DFT results

Formula & Space group & Theory & Remark & net magnetization [μB/atom] & observed \\
\hline
SrCuO2 & Cmcm & r2SCAN+U+rVV10 & - & 0.0 & - \\
IrMo$_3$ & Pm$\bar{3}$n & DFT-LDA & - & 0.0 & - \\
ordered Mg$_{0.5}$Cd$_{0.5}$O & I4$_1$/amd & DFT (r2SCAN) & - & 0.0 & - \\
Fe$_{12}$Li$_2$P$_7$ & P$\bar{6}$ & DFT (r2SCAN) & the magnetic order is undecided & 0.0 & - \\
CoTaSi & Pnma & DFT (r2SCAN) & - & 0.0 & - \\
Cu2MnSn & Fm-3m & DFT (r2SCAN) & - & 1.0 & saturation moment per atom 1.028 μB (saturation magnetisation) \\
ordered Mg$_{0.25}$Zn$_{0.75}$Se & P$\bar{4}$3m & DFT (r2SCAN) & - & 0.0 & - \\
hexagonal Fe$_3$Ge & - & DFT (r2SCAN) & - & 1.9 & saturation moment per atom 1.65 μB (ε (hexagonal)) \\